DFT results

formula  symmetry  system  functional  remark  result  measured
face-centered tetragonal In  -  -  PBE+D4  -  electronic DOS in a window of about ±0.2 eV centered on the Fermi energy 0.452 states/eV per atom; Fermi-surface average of v_F 14.91 10⁵ m/s; Drude ħω_p (rms average over x, y and z) 10.55 eV; ω_p (basal plane) 10.71 eV; intraband plasma frequency ω_p (E ∥ c) 10.22 eV; orientationally averaged ρλ figure of merit 7.098 10⁻¹⁶ Ω m²  plasma energy 10.9 eV (unrestricted Drude plus two-Lorentz fit)
A15 Cr3Pt  Pm-3n  started as P42/mmc  AM05  -  electronic DOS in a window of about ±0.2 eV centered on the Fermi energy 1.500 states/eV per atom; total energy with respect to the Pm-3n structure 0.000 meV/atom  -
t-HfO2  -  -1% uniaxial strain along [001]  PBE  -  static dielectric constant κ 153.6  unstrained HfO2 (phase not stated): static permittivity 25 (bulk value)
Co2TlSe2  I4/mmm  -  PBE  -  theoretical bandgap energy 0.00 eV  -
NbP  I41md  +1% biaxial strain in the (001) plane  r²SCAN  -  lowest q = 0 optical phonon frequency ν_opt (minus sign if imaginary) 177.8 cm^-1  -
MnCo7  P4/mmm  +2.4% biaxial strain in the (001) plane, other dimensions held  PBEsol  -  theoretical bandgap energy 0.00 eV  -
CdSiAs2  P3m1  at 3 GPa  r²SCAN  -  electronic DOS in a window of about ±0.2 eV centered on the Fermi energy 0.318 states/eV per atom; Fermi-surface average of v_F 4.211 10⁵ m/s  -
NaLi2H3  P-3m1  -2% uniaxial strain along [11-20]  MACE-MPA-0 (machine-learned potential)  -  strain-induced change in total energy 0.916 meV/atom; uniaxial stress (tension positive) -1.473 GPa  -
B1 PbSe  -  +1.6% biaxial strain in the (001) plane  PW91  without LO-TO splitting  ω_max(Γ) 44 cm^-1  unstrained PbSe (Fm-3m): zone-centre TO phonon 5.4 meV, or 43.6 cm⁻¹ (far-infrared reflection)
HgTe5  Pmna  -  PBEsol  doubtful  electronic DOS in a window of about ±0.4 eV centered on the Fermi energy 0.480 states/eV per atom  -
B4N3P  P-6m2  -  GFN1-xTB (tight binding)  doubtful: it relaxed to a cell whose proportions differ from the given one's by over 8%  modulus of rigidity (Hill average) 45.77 GPa; VRH Young's modulus 121.5 GPa; C11 598.4 GPa; C12 336.6 GPa; C13 8.40 GPa; C33 20.30 GPa  -
InBr  Cmcm  -  MACE-MPA-0 (machine-learned potential)  -  lowest q = 0 optical phonon frequency ν_opt (minus sign if imaginary) 20.33 cm^-1  -
Mg4SSeTe2  Pm  -  PBEsol  doubtful: it includes the strain energy of another functional's geometry  ΔH_f -1.02 eV atom⁻¹  -
HfTaCSi  R3m  -  MACE-MPA-0 (machine-learned potential)  -  volume 14.7 Å³/atom  -
Mg3SeTe2  C2/m  -  PET-MAD-S 1.6 (machine-learned potential)  -  lowest q = 0 optical phonon frequency ν_opt (minus sign if imaginary) 53.16 cm^-1  -
CuBrCl  Imm2  -  rev-vdW-DF2  -  volume 25.8 Å³/atom  -
Ge4SSeTe2  Cm  -  LDA  doubtful: it includes the strain energy of another functional's geometry  energy per atom referenced to the Pm-ordered phase with 33% unlike pairs 3.621 meV/atom  -
Pr2CN2O2  P-3m1  -0.75% uniaxial strain along [11-20]  SevenNet-0 (machine-learned potential)  -  volume 16.3 Å³/atom  -
HfZrO4  Pmmn  +6.75% shear strain between [100] and [001]  HSE06@PBE  -  theoretical bandgap energy 6.29 eV  -
wurtzite BAs  P63mc  -1.2% biaxial strain in the (0001) plane  r²SCAN  -  volume 13.4 Å³/atom  unstrained BAs (F-43m): volume 13.63 Å³/atom (diffraction)
SnSi2Ge3  P3m1  -1% uniaxial strain along [0001]  PBEsol  -  electronic DOS in a window of about ±0.2 eV centered on the Fermi energy 0.050 states/eV per atom; strain-induced change in total energy 1.028 meV/atom; uniaxial stress (tension positive) -1.372 GPa  -
VFeCoNi  Pmmm  -  PBE  doubtful  ρ 8.272 g/cm^3; average nearest-neighbour interatomic distance 2.509 angstrom; cell length a 3.522 angstrom; lattice parameter b 3.575 angstrom; lattice parameter c 3.578 angstrom; average of the 12 shortest interatomic distances from the V site 2.516 angstrom  -
Cu2AuIn  F-43m  at 12 GPa  SevenNet-l3i5 (machine-learned potential)  without LO-TO splitting  ω_max(Γ) 169 cm^-1  -
PtOTe  P3m1  -  LAK  doubtful: it includes the strain energy of another functional's geometry  ΔH_f -0.35 eV atom⁻¹  -
TiGeO4  Cmmm  -  optB88-vdW  -  volume 10.3 Å³/atom  -
NaCuHBr2  Pmmm  at 5 GPa  PBEsol  -  electronic DOS in a window of about ±0.2 eV centered on the Fermi energy 0.270 states/eV per atom  -
monoclinic Li2MnO3  -  +1.6% uniaxial strain along [010]  PBE+U  -  maximum local spin moment 2.927 μB  unstrained Li2MnO3 (C2/m): ordered moment 2.345 μB (for Mn, 6 K, neutron powder diffraction)
Zr2Al  I4/mcm  +0.8% biaxial strain in the (001) plane  PBE  -  electronic DOS in a window of about ±0.2 eV centered on the Fermi energy 1.090 states/eV per atom  -
Cr2In  I4/mmm  -  PBEsol  -  lowest q = 0 optical phonon frequency ν_opt (minus sign if imaginary) 164.6 cm^-1  -
Cs2Sr2Cl3I3  P-4m2  -  PET-OMAD-S (machine-learned potential)  -  lowest q = 0 optical phonon frequency ν_opt (minus sign if imaginary) -31.85 cm^-1  -
L12 Pt3Fe  Pm-3m  -  EAM (force field)  not the ground state  B_0 275 GPa  -
CoSi  Pnma  -  PBE  -  volume 11.7 Å³/atom  -